Al3BSb3As in Amm2, orthorhombic by SevenNet-0 (machine-learned potential) => vL (polycrystal) 4.610 km s⁻¹, transverse acoustic velocity vT in polycrystalline form 2.240 km s⁻¹, Debye temperature from elastic constants 256.5 K
Ag2CoAl3 in P4/mmm, tetragonal by r2SCAN => formation energy -0.19 eV/atom
In3N2P in P3m1, trigonal, +3% uniaxial strain along [11-20], other dimensions held by r2SCAN => average nearest-neighbour interatomic distance 2.257 Å, smallest first-neighbour distance of indium 2.176 Å, longest In–neighbour distance in the first coordination sphere 2.539 Å
magnesium hexafluorostannate in Fm-3m, cubic by LDA => volume 14.8 A^3/atom
B2 cesium iodide, at 0.5 GPa by PET-OMAD-S (machine-learned potential) => volume 43.9 A^3/atom; vs experiment: CsI (Pm-3m) at ambient pressure: volume 47.62 Å³/atom (diffraction)
KRhTe2 in P-3m1, trigonal by LAK => conduction-band effective mass 0.29 m_e
ZnV2Ga4 in I4/mmm, tetragonal by r2SCAN+rVV10 => formation energy -0.06 eV/atom
1T-hafnium diselenide, +0.8% uniaxial strain along [1-100] by r2SCAN+D3(BJ) => calculated electronic band gap 0.81 eV; vs experiment: unstrained HfSe2 (CdI2 type, P-3m1): band gap 1.13 eV (indirect, optical absorption)
Ca4PBiO in I4mm, tetragonal by r2SCAN => formation energy -1.81 eV/atom
antiperovskite Ti3InN, +2% biaxial strain in the (001) plane by PBEsol => calculated electronic band gap 0.00 eV
Nb6SnIr in Pm-3, cubic by rev-vdW-DF2 => formation energy -0.20 eV/atom
ZrTiTa10 in C2/m, monoclinic by HSE12+SOC => calculated electronic band gap 0.00 eV
CdHgSe2 in Cm, monoclinic by GAM => formation energy -0.30 eV/atom
HfNb5C3N3 in P3m1, trigonal by r2SCAN+SOC => formation energy -1.00 eV/atom
Rb3LaF6 in C2/m, monoclinic by PBEsol => lowest zone-center optical phonon frequency (negative if imaginary) -36.48 1/cm, average electronic part of the relative permittivity 2.089, directionally averaged long-wavelength refractive index 1.445
ScPd2Au in P4/mmm, tetragonal by PET-OMat-S (machine-learned potential) => G_VRH 61.51 GPa, E_VRH 160.6 GPa, C11 198.4 GPa, C12 108.9 GPa, C13 106.0 GPa, C33 201.8 GPa